formula	space group	case	functional	remark	top zone-centre optical mode [cm⁻¹]	observed
zirconium tantalum titanium silicide (ZrTaTi₂Si₄)	Pmm2, No. 25	-	PET-OMat-S (machine-learned potential)	without LO-TO splitting	392	-
ordered MgS₀.₅Se₀.₅	P4̄m2, No. 115	-	DFT-PBE	without LO-TO splitting	322	-
intermetallic FeCo₄Ni₃	P3m1, No. 156	-	PET-OMat-S (machine-learned potential)	without LO-TO splitting	287	-
cubic GaSb	-	biaxially strained by +1% in the (001) plane	PET-MAD-S 1.6+D3(BJ) (machine-learned potential)	without LO-TO splitting	223	unstrained GaSb (zinc blende, F-43m): highest zone-centre phonon = 225.6 cm⁻¹ (Raman scattering)
thallium silver aluminum hydride (Tl₄AgAlH₈)	Cmmm, No. 65	-	PET-MAD-S 1.6 (machine-learned potential)	without LO-TO splitting	1663	-
2H-SiC	P63mc	+0.75% biaxial strain in the (0001) plane	Vashishta (force field)	without LO-TO splitting	1001	unstrained SiC (3C (zinc blende), F-43m): highest zone-centre phonon = 797.5 cm⁻¹ (292 K, FTIR reflectance)
Ba2ZrSnO6	P4/mmm	+0.5% biaxial strain in the (001) plane	DFT-PBEsol	without LO-TO splitting	713	-
strontium tungsten iron oxide (Sr₄WFe₃O₁₂)	P4/mmm, No. 123	-	MACE-MPA-0 (machine-learned potential)	without LO-TO splitting	818	-
zinc indium sulfide (ZnIn₂S₄)	-	2D form, isotropic in-plane strain of +2.4%	DFT (r2SCAN)	without LO-TO splitting	369	-
A-La₂O₃	-	-1.5% uniaxial deformation along [11̄00]	MACE-MPA-0 (machine-learned potential)	without LO-TO splitting	409	unstrained La2O3 (P-3m1): highest zone-centre phonon = 408 cm⁻¹ (single crystal, Raman spectroscopy)
CdMg6Se3Te4	R3m	-	PET-OMat-S (machine-learned potential)	without LO-TO splitting	299	-
B₄N₃P	P6̄m2, No. 187	-	rev-vdW-DF2	without LO-TO splitting	1646	-
TaSi₂C₃	P3m1, No. 156	-	MACE-MPA-0 (machine-learned potential)	without LO-TO splitting	785	-
intermetallic Li₄CoCuIn₂	R3m, No. 160	-	MACE-MPA-0 (machine-learned potential)	without LO-TO splitting	384	-
Cd2SeTe	P-4m2	-1.6% biaxial strain in the (001) plane	PBE+SOC	without LO-TO splitting	168	-
fluorite-type CoSi₂	Fm3̄m, No. 225	+0.5% uniaxial deformation along [111]	DFT-PBEsol	without LO-TO splitting	344	-
ordered Hg₀.₅Zn₀.₅Te	P4̄m2, No. 115	-2.25% uniaxial deformation along [110]	PBE+D4	without LO-TO splitting	146	-
intermetallic PtCuAl₃	P3m1, No. 156	-	PET-OMat-S (machine-learned potential)	without LO-TO splitting	353	-
lead iodide (PbI₂)	-	2D form	DFT-PBE	without LO-TO splitting	118	-
ordered WGe₀.₅Si₀.₅O₄	Pmmm, No. 47	-	PET-OMAD-S (machine-learned potential)	without LO-TO splitting	810	-
beryllium cadmium oxide (Be₃CdO₄)	Pm, No. 6	fixed Be₃ZnO₄ cell	DFT-PBEsol	without LO-TO splitting	1051	-
zinc-blende FeN	-	-	DFT (r2SCAN)	without LO-TO splitting	659	-
ordered In₀.₅Ga₀.₅P₀.₅Sb₀.₅	R3m, No. 160	fixed InGaAsSb cell	MACE-MPA-0 (machine-learned potential)	without LO-TO splitting	294	-
In₂CN	P4/mmm, No. 123	-	PET-MAD-S 1.6 (machine-learned potential)	without LO-TO splitting	477	-